G0W0@r2SCAN gives Al<sub>2</sub>Mg<sub>2</sub>NaSbTe<sub>4</sub> (C2, monoclinic) (start: r²SCAN) a least direct gap by G0W0 from r2SCAN of 3.38 eV and an excess of the least direct gap over the band gap by G0W0 from r2SCAN of 0.00 eV.
r2SCAN+rVV10 gives a (0 1 1)-oriented surface of Lu<sub>2</sub>CdSe<sub>4</sub> (lutetium cadmium selenide) (Pnma, orthorhombic) a surface energy of 0.75 J/m2.
r2SCAN+rVV10 gives BaY<sub>2</sub>Hf<sub>4</sub>S<sub>12</sub> (barium yttrium hafnium sulfide) (C2/m, monoclinic) a bulk modulus of 39 GPa.
HSE06 predicts that NdSmGa2O6 (P21/m) (remark: 4f levels left out) has a calculated least direct gap of 5.72 eV.
r2SCANh predicts that Be15In2Ge15N32 (P1) has a calculated band gap of 4.31 eV.
HSE06 gives InS (R3m) a calculated band gap of 1.65 eV. Measurements on InS (orthorhombic, Pnnm) find a band gap of 2.11 eV (single crystal, 10 K, optical absorption).
r2SCAN gives Ag14ZnSn (Amm2) a density of 10.04 g/cm³, an energy above competing phases of 23 meV/atom, a cohesive energy of 2.78 eV/atom and a states at Fermi level of 0.29 per eV per atom.
r2SCAN gives the (0001) surface of Ni9RuCu2 (P-3m1) a surface energy of 2.06 J/m2.
r2SCAN gives CaHf<sub>2</sub>O<sub>5</sub> (calcium hafnium oxide) (Cmcm, orthorhombic) an energy of formation of -3.69 eV/atom.
r2SCAN+rVV10 gives ScSbO<sub>4</sub> (I4<sub>1</sub>/a, tetragonal) a mean electron mass of 0.50 m_e.
the study of doping limits (r2SCAN+rVV10, against HSE06's band edges) gives Cs<sub>3</sub>BiS<sub>3</sub> (cesium bismuth sulfide) (P2<sub>1</sub>3, cubic) a n-type doping limit below the conduction-band bottom of 0.41 eV.
r2SCAN gives Ta<sub>4</sub>Rh<sub>9</sub>Pt<sub>7</sub> intermetallic (P4/mmm, tetragonal) a surface energy of the lowest termination of the easiest face of 1.50 J/m² and a work function of the lowest termination of the easiest face of 4.96 eV.
r2SCAN+rVV10 predicts that PdInTe<sub>2</sub> (palladium indium telluride) (P-3m1, trigonal) has an exfoliation energy of 17.2 meV/Å².
r2SCAN gives Nd<sub>2</sub>Ti<sub>3</sub>O<sub>9</sub> (neodymium titanium oxide) (P-3c1, trigonal) a shear modulus of 93 GPa and a Young's modulus of 240 GPa.
r2SCAN gives Th<sub>2</sub>Cu<sub>3</sub>Ag intermetallic (P6/mmm, hexagonal) a net moment of 0.00 μB/atom.
r2SCAN predicts that HfTa<sub>2</sub>O<sub>7</sub> (hafnium tantalum oxide) (Pnma, orthorhombic) has a net moment of 0.00 μB/atom.
PBEsol gives Nb<sub>2</sub>TiSr<sub>2</sub>Tl<sub>2</sub>O<sub>10</sub> (I4/mmm, tetragonal) an energy of formation of -2.62 eV/atom.
r2SCAN gives a (0 0 1)-oriented surface of RhPd<sub>2</sub>Au<sub>3</sub>Be<sub>4</sub> intermetallic (Amm2, orthorhombic) (remark: on the RhAu side of (001), next to Au and Rh) an energy of H2's fragments side by side in r2SCAN of -0.69 eV.
r2SCAN+rVV10 predicts that Ca2I6NaRb (R-3) has a bulk modulus of 16 GPa.
HSEsol predicts that ThY<sub>2</sub>SiON<sub>4</sub> (I4/mcm, tetragonal) has a volume of 12.0 Å³/atom.
r2SCAN+rVV10 predicts that a (0 0 1)-oriented surface of Lu<sub>2</sub>Pd intermetallic (I4/mmm, tetragonal) has a surface energy of 1.07 J/m2.
r2SCAN gives Ni<sub>2</sub>Pt<sub>3</sub> intermetallic (I4/mmm, tetragonal) a density of 17.19 g/cm³, an energy above competing phases of 10 meV/atom, a cohesive energy of 5.39 eV/atom and a states at Fermi level of 0.89 per eV per atom.
r2SCAN predicts that a (10-12)-oriented surface of GdBeGe (gadolinium beryllium germanide) (P6<sub>3</sub>/mmc, hexagonal) has a surface energy of 1.39 J/m2.
r2SCAN gives Ta<sub>2</sub>AlGa<sub>3</sub>Sb<sub>2</sub>O<sub>16</sub> (P2, monoclinic) a volume of 10.5 Å³/atom.
G0W0@r2SCAN (with r2SCAN's spin-orbit coupling added) predicts that Ca2HfZrO6 (R3) has a calculated least direct gap by G0W0 with spin-orbit coupling of 7.46 eV and a calculated excess of the least direct gap over the band gap by G0W0 with spin-orbit coupling of 0.08 eV.
r2SCAN gives CuAl<sub>3</sub> intermetallic (Pmm2, orthorhombic) (without spin polarization) a bulk modulus of 103 GPa.
r2SCAN predicts that CaCO<sub>3</sub> (Cmcm, orthorhombic) has a net moment of 0.00 μB/atom.
r2SCAN+rVV10 gives ThTi<sub>2</sub>O<sub>6</sub> (thorium titanium oxide) (C2/m, monoclinic) a volume of 12.8 Å³/atom. Experimentally, it has a volume of 12.86 Å³/atom (diffraction).
r2SCAN predicts that Lu<sub>2</sub>NiSi<sub>6</sub> (lutetium nickel silicide) (C2/m, monoclinic) has an energy of formation of -0.56 eV/atom.
HSE06 predicts that NdCuCl<sub>4</sub> (neodymium copper chloride) (I4<sub>1</sub>/a, tetragonal) (remark: 4f levels left out) has a calculated band gap of 3.85 eV.
r2SCAN gives FeGaAlSe<sub>4</sub> (iron gallium aluminum selenide) (P3m1, trigonal) a volume of 24.0 Å³/atom.
r2SCAN gives a (2 1 1)-oriented surface of Sc<sub>2</sub>GaSi<sub>2</sub> (scandium gallium silicide) (P4/mbm, tetragonal) a surface energy of 1.17 J/m2.